DFT results

Na4Cd2CS2 in P4/mmm by PBE → average DOS within approximately ±0.2 eV of the Fermi level 0.400 states/eV per atom
rhombohedral Bi2Se3 in R-3m by PBE+D3(BJ) (remark: without LO-TO splitting) → maximum zone-center phonon frequency (no LO-TO splitting) 178 cm-1 [lab value: highest zone-centre phonon 173 cm⁻¹ (Raman)]
MgCdZnSe3 in P3m1 by PBEsol → E_form -0.79 eV per atom
Ti4Pt3CoSi8 in Pm by PET-OMat-S (machine-learned potential) → cell volume per atom 15.3 Å³ per atom
TiSnSe4 in P3m1, +2.25% uniaxial strain along [0001] by LDA → energy relative to the unstrained structure 0.559 meV/atom, uniaxial stress σ (positive in tension) 0.607 GPa
CuZn2O3 in P3m1 by PBE → average DOS within approximately ±0.2 eV of the Fermi level 0.484 states/eV per atom
Na4Eu2SnAs4 in Cc by PBE+U → E_form -0.67 eV per atom
γ-Y2Si2O7 by SevenNet-0 (machine-learned potential) → E_form -3.26 eV per atom